Calculated properties

When FeZrF6 [Immm] is calculated with DFT-HSE06, the computed bandgap energy is 3.78 eV.
When Bi2ScCrO6 [P2_1/c] is calculated with DFT-HSE06, the computed bandgap energy is 3.38 eV.
When BNH2Br2 [Cmc2_1] is calculated with r2SCAN+rVV10, the computed bandgap energy is 5.25 eV.
When Cd2TcBr8 [C2/m] is calculated with DFT-HSE06, the computed bandgap energy is 2.38 eV.
We ran DFT-HSE06 on BiMgF6 [P-31c] and found that its computed bandgap energy is 1.31 eV.
When HfTaSe [P4/nmm] is calculated with DFT-HSE06, the computed bandgap energy is 0.00 eV.
We ran DFT-HSE06 on GaOF [P2_1/c] and found that its computed bandgap energy is 4.95 eV.
When NiRu3Ir12 [P4/mmm] is calculated with DFT-r2SCAN, the computed bandgap energy is 0.00 eV.
We ran DFT-HSE06 on Tl3Cd2SnF9 [P-3m1] and found that its computed bandgap energy is 3.18 eV.
When C18H10O3S3 [P-1] is calculated with DFT-HSE06, the computed bandgap energy is 1.85 eV.
We ran DFT-HSE06 on Co2Cr3O12 [Pbcn] and found that its computed bandgap energy is 2.22 eV.
We ran r2SCAN+rVV10 on Tl3RuCl7 [Cm] and found that its computed bandgap energy is 0.40 eV.
When BaAg2CuF8 [I-4] is calculated with DFT-HSE06, the computed bandgap energy is 0.88 eV.
We ran DFT-HSE06 on AgScSe2 [Cm] and found that its computed bandgap energy is 1.31 eV.
We ran DFT-HSE06 on Ba3Hf2O5S2 [I4/mmm] and found that its computed bandgap energy is 3.75 eV.
When LiSr2IO6 [C2/m] is calculated with DFT-HSE06, the computed bandgap energy is 4.59 eV.
Experiment gives YbAlO3 (Pnma) an optical gap of 5.0 eV (295 K, optical absorption edge). We ran DFT-HSE06 on orthorhombic ytterbium orthoaluminate and found that its computed bandgap energy is 4.58 eV.
We ran DFT-r2SCAN on ZrNi4Rh [F-43m] and found that its computed bandgap energy is 0.00 eV.
When AgB2O4 [I-42d] is calculated with DFT-HSE06, the computed bandgap energy is 2.02 eV.
When Tl3P11 [Cm] is calculated with DFT-HSE06, the computed bandgap energy is 0.84 eV.
When VOF3 [Cmc21] is calculated with DFT-HSE06, the computed bandgap energy is 4.96 eV.
When Li3CuF7 [Cm] is calculated with DFT-r2SCAN, the computed bandgap energy is 0.27 eV.
We ran DFT-HSE06 on Rb2CaCuBr6 [P4/mmm] and found that its computed bandgap energy is 0.00 eV.
When Ag(OH)F [P212121] is calculated with DFT-r2SCAN, the computed bandgap energy is 0.11 eV.